Calculated properties

rhombohedral AlF$_{3}$, neutral F monovacancy (VF), 32-atom cell, F-rich by SevenNet-l3i5+D3(BJ) (machine-learned potential) → formation energy 6.70 eV
orthorhombic PtCu$_{3}$ (space group Pmmm), (110) face, 4.3 Å film by SevenNet-l3i5 (machine-learned potential) → surface formation energy 1.45 J m⁻²
cubic ordered Ca$_{0.25}$Sr$_{0.75}$ (space group Pm-3m), (111) face, 10.2 Å film by DFT-PBE → vacuum work function 2.63 eV
wolframite-type ScTaO$_{4}$ (space group P2/c), (001) face, 10.3 Å film by SevenNet-0+D3(BJ) (machine-learned potential) → surface formation energy 1.55 J m⁻²
GaAl5As6 (space group Pmm2), C substituting for As (site 1 of 4), 1 in 12 by DFT (LDA) (remark: doubtful: it includes the strain energy of another functional's geometry) → substitution energy E$_{sub}$ 2.25 eV
tetragonal ordered Hf$_{0.5}$Ti$_{0.5}$O$_{2}$ (space group I-4m2), (100) face, 9.7 Å film by DFT (LDA) → EA 4.27 eV
Ti2OSSe (space group P-6m2), neutral Ti vacancy (3-fold site), 30-atom cell, from the pure elements by DFT (LDA) (remark: doubtful: it includes the strain energy of another functional's geometry) → formation energy 2.74 eV
cubic Zr$_{6}$AlSn (space group Pm-3), substitutional Ge impurity at the Al site (GeAl), 1 in 4 by DFT-r2SCAN → lattice constant a 5.581 angstrom, avg. dopant–NN distance (12 neighbors) 3.088 angstrom, change in average atomic volume -0.494 %
YSc4N5 (space group R-3m), neutral H interstitial, 30-atom cell by DFT-PBEsol → theoretical electronic gap between occupied and empty levels 0.000 eV
rhombohedral NaCl (space group R-3m) by DFT-PBEsol → atomic volume 21.9 Å3/atom [lab value: NaCl (Fm-3m): volume = 22.42 Å³/atom (295 K, diffraction)]
Cd6Zn4S6TeSe3 (space group P1) by PET-OMAD-S (machine-learned potential) → aggregate shear-wave velocity V$_{S}$ 2.007 km/s, Debye temperature from elastic constants 232.4 K
monoclinic RuCoGeSi (space group P2$_{1}$) by DFT (LDA) (remark: doubtful: it includes the strain energy of another functional's geometry) → enthalpy of formation -0.44 eV atom⁻¹
orthorhombic ordered Zr$_{0.5}$Ti$_{0.5}$Si (space group Pmc2$_{1}$), (010) face, 5.1 Å film by PET-OMat-S (machine-learned potential) → surface formation energy 2.13 J m⁻²
monoclinic BaCa$_{2}$F$_{6}$ (space group C2/m) by DFT-r2SCAN → theoretical band gap 7.35 eV
trigonal EuGaAl$_{2}$As (space group P3m1), substitutional Fe impurity at the Al site (FeAl) (7-fold site), 1 in 12 by DFT-PBEsol (remark: doubtful) → average DOS within approximately ±0.4 eV of the Fermi level 0.929 states/eV per atom, near-E$_{F}$ spin polarization 51.34 %
tetragonal ZrNiSn (space group I-4m2), under -1% of biaxial strain in the (001) plane by DFT-PBEsol → lattice constant a 4.249 angstrom, lattice constant c 6.095 angstrom
orthorhombic InI (space group Cmcm), two-dimensional (2D) nanosheet, 1 layer by PBE0@PBE → EA 2.04 eV
trigonal Cu$_{6}$SeS$_{5}$ (space group P3m1) by DFT-PBEsol → lattice constant a 3.764 angstrom, lattice constant c 16.41 angstrom
Y$_{2}$ScAlO$_{6}$, slab model of the (11-20) surface, about 8 Å thick, with S for the outermost O by optB88-vdW → theoretical minimum direct band gap 2.965 eV
trigonal ordered Sn$_{0.5}$Ge$_{0.25}$Si$_{0.25}$ (space group P3m1) by SevenNet-l3i5 (machine-learned potential) → elastic tensor component C$_{44}$ 18.59 GPa
ZnSnSb2 (space group I-42d) by DFT-PBEsol → atomic volume 31.0 Å3/atom
cubic BaSrTiSnO$_{6}$ (space group F-43m) by MACE-MPA-0 (machine-learned potential) → B$_{0}$ 150 GPa
tetragonal TaRuN (space group P4/nmm) by DFT-PBE → lattice constant a 3.021 angstrom, lattice constant c 7.996 angstrom
K2PbP3 (space group R-3m) by PET-OMat-S (machine-learned potential) → enthalpy of formation 0.03 eV atom⁻¹